| compound | symmetry | case | functional | V/N [Å³ per atom] | measured |
|---|---|---|---|---|---|
| Ga3PAs2 | Imm2 | - | PET-MAD-S 1.6 (machine-learned potential) | 22 | - |
| TcO2 | I41/amd | - | PBE | 13 | - |
| TaNbP2 | Pmma | - | r²SCAN+SOC | 16 | - |
| AuInSeTe | R3m | +2.4% uniaxial deformation along [0001] | MACE-MPA-0 (machine-learned potential) | 34 | - |
| Nd2Zn3Tl3 | Pmmm | -1.6% isotropic strain within the (010) plane | PBE | 25 | - |
| ScAl3O6 | R3 | - | BLYP | 10 | - |
| TiSi2O6 | C222 | -3% isotropic strain within the (001) plane | rigid-ion Morse (force field) | 15 | - |
| Fe5Pt2Ni3 | P2/m | pressure: 4 GPa | PET-OMat-S (machine-learned potential) | 12 | - |
| AlB2-type ZrB2 | - | - | LDA | 10 | volume = 10.18 Å³/atom (diffraction) |
| ScInGaAlN4 | Pm | - | PBE | 13 | - |
| K2NiF4-type Sr2TiO4 | - | +1% isotropic strain within the (110) plane | PW91 | 14 | unstrained Sr2TiO4 (I4/mmm): volume = 13.58 Å³/atom (diffraction) |
| β-Si3N4 | - | -1.2% isotropic strain within the (0001) plane | MACE-MPA-0 (machine-learned potential) | 10 | unstrained Si3N4 (P63/m): volume = 10.39 Å³/atom (150 K, diffraction) |
| ZrSnS2Se2 | C2 | +3% uniaxial strain along [010] | PBE | 33 | - |
| delta-MoN | P63mc | +0.75% isotropic strain within the (0001) plane | PET-OMat-S (machine-learned potential) | 10 | unstrained MoN (P63mc): volume = 10.01 Å³/atom (diffraction) |
| TmCo2As2 | P4/nmm | - | PBE | 15 | - |
| Si2GeSn | P-4m2 | -2% isotropic strain within the (001) plane | LDA | 23 | - |